Simulation summary

At the r²SCAN level, NiCr2S4 (nickel chromium sulfide) [I41md, #109] shows a calculated smallest direct gap of 0.18 eV.

At the r2SCAN+rVV10 level, K4AgI3 [Pm-3m] shows a crystal density of 3.15 g/cm^3, a ΔE vs. competing phases of 84 meV per atom and an energy of cohesion of 2.59 eV per atom.

At the r2SCAN, of the electrons alone level, HfGeO4 [I41/a, #88] shows a RI of 2.083 and a birefringence magnitude of 0.059.

According to r²SCAN, Ba6YCu3 [P-3m1] has an average volume per atom of 43.9 Å³/atom.

At the HSEsol level, rock-salt CdS shows a calculated smallest direct gap of 2.91 eV, a crystal density of 6.13 g/cm^3 and a ΔE vs. competing phases of 103 meV per atom. As measured, CdS (P63mc) has a band gap of 2.5 eV. As measured, CdS (wurtzite, P63mc) has a density of 4.84 g/cm³.

According to PBE, Mo7P (molybdenum phosphide) [Pm-3, #200] has a crystal density of 9.51 g/cm^3, a ΔE vs. competing phases of 173 meV per atom, an energy of cohesion of 5.97 eV per atom and a DOS at the Fermi level of 0.74 per eV per atom.

At the r²SCAN level, LaRu2Si2 (lanthanum ruthenium silicide) [I4/mmm, #139] shows a bulk elastic modulus of 126 GPa.

At the r²SCAN level, CsCl-type RbI shows a calculated band-gap energy of 4.14 eV. In the lab, RbI (rocksalt, Fm-3m) shows a band gap of 6.0 eV (80 K, direct, Γ15(3/2)-Γ1 interband threshold, optical absorption).

According to HSEsol, Cd2GeS4 [I-4] has a calculated smallest direct gap of 2.78 eV, a crystal density of 4.36 g/cm^3 and a ΔE vs. competing phases of 13 meV per atom.

According to r²SCAN, the Co-Ni-Pt compound Co4NiPt [P21/m, #11] has a formation enthalpy of -0.07 eV per atom.

According to HSE06+D3, Pb3PdO4 (lead palladium oxide) [I4mm, #107] has a calculated smallest direct gap of 2.48 eV and a crystal density of 9.00 g/cm^3.

According to r2SCAN+U, AgTiF6 (silver titanium fluoride) [P21/c, #14] has a largest site-resolved magnetic moment of 0.47 μ_B, a μ0M of 0.00 T and an energy change from FM to the most stable non-FM ordering of -66 meV per magnetic atom.